HSE06@PBE run on dicesium tin hexaiodide double perovskite, uniaxial [111] strain of +1% finished: theoretical band gap = 1.0 eV
PBEsol+D3(BJ) run on Al1 In1 O3 (space group R32), uniaxial [1-100] strain of +1.5% finished: theoretical band gap = 2.4 eV
DFT-PBEsol run on Ge1 O8 Si3 (space group Immm), uniaxial [010] strain of -3% finished: theoretical band gap = 3.9 eV
HSE06@PBE run on InGaAl2N4 (space group P3m1), +1% uniaxial strain along [1-100] finished: theoretical band gap = 2.4 eV
HSEsol run on Cs1 Cu1 Mo1 S4 (space group F-43m) finished: theoretical band gap = 2.3 eV
DFT (LDA) run on Al1 As2 Ga1 (space group Cm) finished: theoretical band gap = 0.6 eV
DFT-PBE run on Ge1 Hf2 O8 Zr1 (space group Amm2) finished: theoretical band gap = 2.8 eV
DFT-PBEsol run on Sr4IBr7 (space group Cm) finished: theoretical band gap = 4.0 eV
DFT (LDA) run on Cd1 O2 Sn1 (space group P4mm) finished: theoretical band gap = 0.5 eV
hybrid DFT (HSE06) run on As1 Ga2 Sb1 (space group P-4m2), constrained to the In2SbAs lattice finished: theoretical band gap = 0.0 eV [observed: unstrained GaAs0.5Sb0.5 (alloy, F-43m): band gap = 0.81 eV]
DFT-PBEsol run on ZnO (space group P42/mnm) finished: theoretical band gap = 0.6 eV [observed: ZnO (P63mc): band gap = 3.4 eV]
PBE0 run on pyrochlore lutetium dititanate finished: theoretical band gap = 5.0 eV
HSE03 run on Ge3 O4 Sn1 (space group Pm) finished: theoretical band gap = 1.4 eV
hybrid DFT (HSE06) run on Bi2 Ge1 Te4, two-dimensional crystal finished: theoretical band gap = 1.4 eV
LDA (VWN) run on ZrSn3Se8 (space group P-3m1), +1.5% biaxial strain in the (0001) plane (remark: doubtful: the gap is so narrow that the bands may be crossed or inverted) finished: theoretical band gap = 0.1 eV
HSE06@PBE run on Al3 As4 In2 Sb1 (space group Cm) finished: theoretical band gap = 0.9 eV